Calculated properties

## tetragonal Co3Al (space group I4/mmm)
PET-OMat-S (machine-learned potential) results
volume per atom: 11 Å³ per atom

## orthorhombic MgHN (space group Ama2)
r2SCAN results
volume per atom: 10 Å³ per atom
measured: MgHN (P6/m): volume = 11.87 Å³/atom (300 K, diffraction)

## cubic IrRhAl2 (space group Fm-3m)
r2SCAN results
volume per atom: 13 Å³ per atom

## cubic Cu3InTiSe4 (space group P-43m)
MACE-MPA-0 (machine-learned potential) results
volume per atom: 25 Å³ per atom

## tetragonal Sc4Ru8Ga2AlIn (space group I4/mmm)
PBEsol results
volume per atom: 15 Å³ per atom

## GaAlSeS (space group P3m1)
r2SCAN+D3(BJ) results
volume per atom: 23 Å³ per atom

## monoclinic SnPtTe4 (space group P2/m)
MACE-MPA-0 (machine-learned potential) results
volume per atom: 28 Å³ per atom

## AuGaGeSe4 (space group C2)
PBEsol results
volume per atom: 24 Å³ per atom

## orthorhombic Co5Cu7 (space group Cmmm)
PBEsol results
volume per atom: 11 Å³ per atom

## CsBC2F8 (space group P21/m)
PBEsol results
volume per atom: 15 Å³ per atom
measured: volume = 15.45 Å³/atom (diffraction)

## CuGa2PS2 (space group I-4m2)
HSE06 results
volume per atom: 19 Å³ per atom

## orthorhombic Pd3CuZn (space group Cmcm)
r2SCAN results
volume per atom: 14 Å³ per atom

## tetragonal Ag10Zn2AsP (space group I4/mmm)
PBEsol results
volume per atom: 17 Å³ per atom

## monoclinic MoNb2AlC3 (space group Cm)
r2SCAN results
volume per atom: 12 Å³ per atom

## NaPdTl2F6 (space group I4/mmm)
PET-MAD-S 1.6 (machine-learned potential) results
volume per atom: 16 Å³ per atom

## MnAgZn (space group P4/nmm)
PBEsol results
volume per atom: 13 Å³ per atom

## PtAlO4 (space group Pmmm)
MACE-MPA-0 (machine-learned potential) results
volume per atom: 10 Å³ per atom

## InAlPSb (space group P21/m)
r2SCAN+SOC results
volume per atom: 23 Å³ per atom

## B1 indium arsenide
PBEsol results
volume per atom: 23 Å³ per atom
measured: InAs (F-43m): volume = 27.79 Å³/atom (diffraction)

## monoclinic In3Se2S2 (space group C2/m)
PET-OMat-S (machine-learned potential) results
volume per atom: 25 Å³ per atom

## orthorhombic Ta4GaGeC2 (space group Amm2)
PET-OMAD-S (machine-learned potential) results
volume per atom: 14 Å³ per atom

## cubic ScHfCuGa (space group F-43m)
MACE-MPA-0 (machine-learned potential) results
volume per atom: 18 Å³ per atom

## monoclinic Zr3FeCu (space group C2/m)
PET-OMat-S (machine-learned potential) results
remark: doubtful
volume per atom: 19 Å³ per atom

## monoclinic ordered PtS1.5Se0.5 (space group P2/m)
r2SCAN+D3(BJ) results
volume per atom: 19 Å³ per atom

## trigonal Ti2AgAl3 (space group P3m1)
PET-OMat-S (machine-learned potential) results
volume per atom: 17 Å³ per atom

## monoclinic Co4NiPt4Cu (space group Cm)
r2SCAN results
volume per atom: 13 Å³ per atom

## VRh4Pt4 (space group I4/mmm)
PET-OMat-S (machine-learned potential) results
volume per atom: 15 Å³ per atom

## Y3C2 (space group R-3m)
SevenNet-l3i5 (machine-learned potential) results
volume per atom: 21 Å³ per atom

## monoclinic SrPt2InSb (space group P21/m)
r2SCAN+SOC results
volume per atom: 23 Å³ per atom

## monoclinic FeTeS (space group P2/m)
r2SCAN results
volume per atom: 18 Å³ per atom

## tetragonal MoCo2Pt (space group I-4m2)
EAM (force field) results
volume per atom: 13 Å³ per atom

## Sc2STe2 (space group Cm)
LDA results
volume per atom: 25 Å³ per atom